Compound, Space group, System, Functional, Remark, Result, experiment
Hf2TeSe4S2, C2, -, rVV10, -, cell volume per atom 26.0 Å³/atom, -
HfTi2, P6/mmm, -, rev-vdW-DF2, -, cell volume per atom 18.7 Å³/atom, -
PdNi2Al, P4/mmm, at a pressure of 2.5 GPa, DFT-PBEsol, without LO-TO splitting, top zone-centre optical mode 318 cm⁻¹, -
TeO2, C2, +1.5% biaxial strain in the (100) plane, DFT-r2SCAN, -, theoretical minimum direct band gap 3.489 eV, "unstrained TeO2 (alpha-TeO2 (paratellurite), P41212): smallest direct gap 3.79 eV (powder, diffuse reflectance spectroscopy)"
Li2V2SeS5, P1, -, DFT-r2SCAN, doubtful, electron effective mass 1.56 m₀, -
cesium dichloroiodide, P63/mmc, -, DFT-PBEsol, without LO-TO splitting, top zone-centre optical mode 282 cm⁻¹, -
Cs2SnCl4Br2, I4/mmm, -, DFT-HSE06, -, wavenumber of the lowest-lying optical phonon at the Brillouin zone centre (negative if imaginary) 28.00 cm⁻¹, -
AgPt, P4/nmm, -, HSE12, -, wavenumber of the lowest-lying optical phonon at the Brillouin zone centre (negative if imaginary) 76.37 cm⁻¹, -
ZrIrCoAl, F-43m, "(001) biaxial strain, ε∥ = +2.4%, ε⊥ = 0", WC, -, theoretical band gap Eg 0.00 eV, -
Ba2Cd2Au4ZnCu, C222, -, DFT-r2SCAN, -, ρ_calc 9.774 g/cc; mean nearest-neighbour (NN) spacing 2.891 Å; lattice constant a 6.269 Å; unit-cell edge length b 12.28 Å; c 6.251 Å; ⟨d⟩ from the Cu site to its 8 NNs 2.945 Å, -
InScO3, R3c, -, DFT-PBEsol, -, wavenumber of the lowest-lying optical phonon at the Brillouin zone centre (negative if imaginary) 140.8 cm⁻¹; average electronic part of the relative permittivity 4.800; αV/3 (300 K) 6.294 ×10⁻⁶ K⁻¹; linear thermal expansion coefficient perpendicular to the c axis at 300 K 6.011 ×10⁻⁶ K⁻¹; linear thermal expansivity along c at 300 K 6.859 ×10⁻⁶ K⁻¹; mode-averaged Grüneisen parameter at T = 300 K 1.211, -
B6P5N, P-62m, -, DFT-HSE06, -, theoretical band gap Eg 0.86 eV, -